crystal & space group & system & theory & ΔE$_{f}$ [eV per atom] & lab value \\
\hline
Cu2O(SO4) & C2/m & - & GGA-PBE & -0.90 & formation enthalpy = -917 kJ/mol (powder, 298.15 K, HCl solution calorimetry) \\
Fr$_{2}$PdBr$_{4}$ & Cmce, No. 64 & - & r2SCAN+rVV10 & -1.35 & - \\
CsCr$_{3}$Sb$_{5}$ & Amm2, No. 38 & - & r²SCAN & -0.15 & - \\
BaSiO$_{3}$ & P2$_{1}$2$_{1}$2$_{1}$, No. 19 & - & GGA-PBE & -2.97 & formation enthalpy = -1623.6 kJ/mol (298 K) \\
MnF & Cmcm, No. 63 & - & r2SCAN+U & -1.79 & - \\
orthorhombic EuNbO$_{3}$ & - & - & r²SCAN & -3.06 & - \\
YZrN & R3m, No. 160 & no spin & rev-vdW-DF2 & -1.22 & - \\
CdS$_{2}$O$_{7}$ & P-1, No. 2 & - & r²SCAN & -1.40 & - \\
Cs$_{3}$CoO$_{3}$I & P2$_{1}$/m, No. 11 & - & r2SCAN+U+rVV10 & -1.42 & - \\
V$_{2}$O$_{3}$(OH) & Pm, No. 6 & - & r²SCAN & -2.31 & - \\
RbTlBi$_{2}$S$_{4}$ & R-3m, No. 166 & - & r2SCAN+rVV10 & -0.72 & - \\
CoCrF$_{6}$ & P2$_{1}$/c, No. 14 & - & r2SCAN+U & -2.58 & - \\
CsWIF$_{6}$ & R3m, No. 160 & - & r²SCAN & -2.60 & - \\
B2SeS & P3m1 & - & r2SCAN+rVV10 & -0.32 & - \\
BaAu$_{2}$S$_{2}$ & I4/mmm, No. 139 & - & HSEsol & -0.75 & - \\
Rb2MgPb4 & Cmc21 & - & GGA-PBE & -0.14 & - \\